{"compound": "alpha-molybdenum diboride", "space_group": "P6/mmm", "system": "+1.5% biaxial strain in the (11-20) plane", "method": "PBEsol", "volume [Å³ per atom]": 8.8, "experimental value": "unstrained MoB2 (P6/mmm): volume = 8.14 Å³/atom (diffraction)"}
{"compound": "IrPtNi3Al5", "space_group": "P4mm", "system": "+2.4% biaxial strain in the (001) plane", "method": "HSE12", "density of states within about 0.2 eV of the Fermi level [states/eV per atom]": 0.183}
{"compound": "cubic TiOsFeAl", "space_group": "F-43m", "system": "+3.6% biaxial strain in the (001) plane, other dimensions held", "method": "HSE12s", "density of states within about 0.2 eV of the Fermi level [states/eV per atom]": 0.209, "spin polarisation near the Fermi level [%]": 94.62, "largest spin moment on one atom [μB]": 3.407}
{"compound": "orthorhombic In5Ga3As8", "space_group": "Pmm2", "system": "Pmm2 order with 38% unlike pairs", "method": "optB88-vdW", "remark": "doubtful: it includes the strain energy of another functional's geometry", "energy of formation [eV per atom]": -0.25}
{"compound": "trigonal PdAuP2", "space_group": "P-3m1", "system": "at 2 GPa", "method": "OFR2", "volume [Å³ per atom]": 16.6}
{"compound": "tetragonal Rh4CuAl5", "space_group": "P4/mmm", "method": "SOGGA11", "lowest optical phonon at the zone centre (negative if imaginary) [cm⁻¹]": 69.11}
{"compound": "monoclinic hexaindium heptasulfide", "space_group": "P21/m", "system": "+1.5% biaxial strain in the (001) plane, other dimensions held", "method": "BLYP", "calculated band gap [eV]": 0.50, "experimental value": "unstrained In6S7 (P21/m): band gap = 0.64 eV (single crystal, electrical conductivity and Hall coefficient against temperature)"}
{"compound": "beta-tin monosulfide", "space_group": "Cmcm", "system": "+2% biaxial strain in the (010) plane, other dimensions held", "method": "evGW@r²SCAN", "calculated band gap [eV]": 1.28, "experimental value": "unstrained SnS (Pnma): band gap = 1.1 eV"}
{"compound": "rhombohedral CsSbTe2", "space_group": "R3m", "method": "PET-OMat-S (machine-learned potential)", "energy of formation [eV per atom]": -0.53}
{"compound": "monoclinic Mg2CdSn3O6", "space_group": "Cm", "system": "+2.25% shear strain between [100] and [010]", "method": "HSE06+D3", "mean electron mass [electron masses]": 0.29}
{"compound": "trigonal Zn3SiGe2C3S3", "space_group": "P31m", "system": "P31m order with 33% unlike pairs", "method": "rSCAN", "remark": "doubtful: it includes the strain energy of another functional's geometry", "energy of formation [eV per atom]": -0.12}
{"compound": "Sc4Ag2CuAl", "space_group": "R-3m", "method": "HSE06", "remark": "without LO-TO splitting", "top optical phonon [cm⁻¹]": 282}